We ran DFT-r2SCAN on MgPdIn4 [I4/mcm] and found that its bulk modulus is 64 GPa. We ran DFT-r2SCAN on a (101)-oriented tetragonal Si2BSb surface [I-42d, no. 122] (differently terminated) and found that its surface energy is 1.18 J/m2. We ran a hydrogen-like model (on r2SCAN+rVV10's band mass) on Al_i in tetragonal GaGe2Sb [I-42d, no. 122] (remark: a hydrogen-like estimate) and found that its defect's donor level, below the conduction-band bottom is 0.00 eV and its defect's deepest level, from the nearer band edge is 0.00 eV. When Mo on V's site in MgV2O6 [C2/m] is calculated with the study of a defect (r2SCAN, along one configuration coordinate), the width of the defect's emission band at half its height, at 300 K is 0.48 eV and the defect's Huang-Rhys factor is 5.3. We ran DFT-r2SCAN on tetragonal intermetallic NbPt6Cd [P4/mmm, no. 123] and found that its energy of formation is -0.56 eV/atom. We ran DFT-r2SCAN on BaO3 [Aea2] and found that its density is 4.59 g/cm³, its energy above competing phases is 103 meV/atom and its cohesive energy is 4.11 eV/atom. We ran DFT-r2SCAN on orthorhombic titanium iridium silicide (Ti2Ir3Si4) [Cmce, no. 64] and found that its net moment is 0.00 μB/atom. When the (10-1) surface of CaGeO3 [C2/c] is calculated with DFT-r2SCAN, the ionization energy is 7.20 eV. When orthorhombic barium gallium nitride (Ba2GaN) [Cmcm, no. 63] is calculated with DFT-r2SCAN, the density is 5.23 g/cm³, the energy above competing phases is 199 meV/atom, the cohesive energy is 3.35 eV/atom and the states at Fermi level is 0.63 per eV per atom. When Ag2S3 [Fdd2] is calculated with r2SCAN+rVV10, the calculated band gap is 0.98 eV. When the (100) surface of orthorhombic lanthanum tin telluride (La5Sn2Te2) [Cmce, no. 64] is calculated with DFT-r2SCAN (remark: on (100), next to La), the energy of H2O's fragments side by side in r2SCAN is -3.19 eV. When a (311)-oriented tetragonal intermetallic NaLaPb2 surface [P4/mmm, no. 123] is calculated with DFT (LDA), the surface energy is 0.71 J/m2. When the (110) surface of tetragonal magnesium indium telluride (MgIn2Te4) [I-4, no. 82] is calculated with DFT-r2SCAN (remark: may be polar), the surface energy is 0.41 J/m2. When a (02-21)-oriented rhombohedral TaSe7F48 surface [R-3, no. 148] is calculated with r2SCAN+rVV10 (remark: may be polar), the surface energy is 0.08 J/m2. We ran DFT-r2SCAN on Ru63Sb [Fmm2] and found that its shear modulus is 198 GPa and its Young's modulus is 497 GPa. In the lab, CsCdBr3 (P63mc) shows a volume of 34.87 Å³/atom (293 K, diffraction). We ran r2SCAN+rVV10 on orthorhombic cesium cadmium bromide (CsCdBr3) [Pnma, no. 62] and found that its volume is 33.2 Å³/atom.